DFT results

B4 Mg1 (Pnma, no. 62), +1.2% biaxial strain in the (001) plane; r2SCAN; calculated smallest direct gap 0.713 eV
C20H8Br2Mn2O8S2 (P-1, no. 2); DD-RSH-CAM+SOC; calculated smallest direct gap 4.775 eV
Ca3 N1 Sb2 Sc1 (Immm, no. 71); MS1; calculated smallest direct gap 0.464 eV
Ga1 S3 Y1 (Pnma, no. 62); PBEsol; calculated smallest direct gap 1.440 eV
chloranil (C6Cl4O2), +0.75% biaxial strain in the (001) plane; HSE06+D3; calculated smallest direct gap 2.639 eV
Al1 La2 O6 Sc1 (I4/m, no. 87); HSE06; calculated smallest direct gap 4.950 eV; median energy of the optical transitions 10.42 eV
Bi1 Nb1 O4 (Cmc21, no. 36), -0.75% biaxial strain in the (001) plane; PBEsol; calculated smallest direct gap 2.765 eV; vs experiment: unstrained Bi1 Nb1 O4 (P-1): band gap = 3.36 eV (powder, diffuse reflectance)
Ag1 I1 Sr1 Te1 (P4/nmm, no. 129); HSE06; calculated smallest direct gap 1.169 eV; hole mass (harmonic mean over directions) 1.176 m_e
ordered Hf0.5Zr0.25Ti0.25O2 (Pm, no. 6), +3% uniaxial strain along [001]; WC; calculated smallest direct gap 3.670 eV
In3 S6 Sc1 (R-3, no. 148); HSE06; calculated smallest direct gap 2.244 eV
Al2 Ga1 P3 (Cc, no. 9), +2% uniaxial strain along [100], other dimensions held; DD-PBE0; calculated smallest direct gap 2.582 eV
Br2 Cl4 Se1 Tl2 (I4/mmm, no. 139), -3% biaxial strain in the (001) plane; TM; calculated smallest direct gap 2.485 eV